Computed values

We ran PET-OMat-S+D3(BJ) (machine-learned potential) on rhombohedral Ag2HfI6 (R-3) (remark: without LO-TO splitting) and found that its top optical phonon is 142 cm⁻¹.
We ran DFT (PBEsol) on BaTa2O6 (P-31m) (+0.8% biaxial strain in the (0001) plane) (remark: without LO-TO splitting) and found that its top optical phonon is 752 cm⁻¹.
We ran SevenNet-0 (machine-learned potential) on orthorhombic MoNbNi (Ima2) (remark: without LO-TO splitting) and found that its top optical phonon is 260 cm⁻¹.
When monoclinic AsGa2InP2 (Cm) is calculated with DFT (PBEsol) (remark: without LO-TO splitting), the top optical phonon is 364 cm⁻¹.
We ran hybrid DFT (HSE06) on tetragonal RuTaVW (P4mm) (-1.5% uniaxial strain along [110]) (remark: without LO-TO splitting) and found that its top optical phonon is 324 cm⁻¹.
We ran DFT (PBEsol) on Ag2CO3 (P21/m) (at 10 GPa) (remark: without LO-TO splitting) and found that its top optical phonon is 1550 cm⁻¹.
When chalcopyrite zinc tin arsenide (-0.5% biaxial strain in the (001) plane) is calculated with PET-MAD-S 1.6 (machine-learned potential) (remark: without LO-TO splitting), the top optical phonon is 239 cm⁻¹.
When orthorhombic Mo2NbRu (Imm2) is calculated with PET-OMAD-S (machine-learned potential) (remark: without LO-TO splitting), the top optical phonon is 242 cm⁻¹.
When BeZn2Se3 (Imm2) is calculated with DFT (r2SCAN) (remark: without LO-TO splitting), the top optical phonon is 484 cm⁻¹. In experiments on BeZn2Se3 (alloy, F-43m), the highest zone-centre phonon is 466 cm⁻¹ (Raman backscattering).
When monoclinic MoSSe (Cm) (+2.25% biaxial strain in the (100) plane) is calculated with CHGNet 0.3.0+D3(BJ) (machine-learned potential) (remark: without LO-TO splitting), the top optical phonon is 383 cm⁻¹. In experiments on MoSSe (P3m1), the highest zone-centre phonon is 442 cm⁻¹ (film, 1 layer, 10 K, Raman).
When rhombohedral Cu2In4Ni (R-3m) is calculated with DFT (PBEsol) (remark: without LO-TO splitting), the top optical phonon is 244 cm⁻¹.
When cubic AlCuIr2 (Fm-3m) is calculated with HISS (remark: without LO-TO splitting), the top optical phonon is 332 cm⁻¹.
When tetragonal AgPd2V (P4/mmm) is calculated with DFT-LDA (remark: without LO-TO splitting), the top optical phonon is 284 cm⁻¹.
We ran DFT (PBEsol) on hexagonal AlNbTi (P63/mmc) (remark: without LO-TO splitting) and found that its top optical phonon is 361 cm⁻¹.
When monoclinic La2LiNbO6 (P21/c) (+3% shear strain between [001] and [010]) is calculated with hybrid DFT (HSE06) (remark: without LO-TO splitting), the top optical phonon is 733 cm⁻¹.
We ran BEEF-vdW on monoclinic AlCsSe3 (Cc) (remark: without LO-TO splitting) and found that its top optical phonon is 385 cm⁻¹.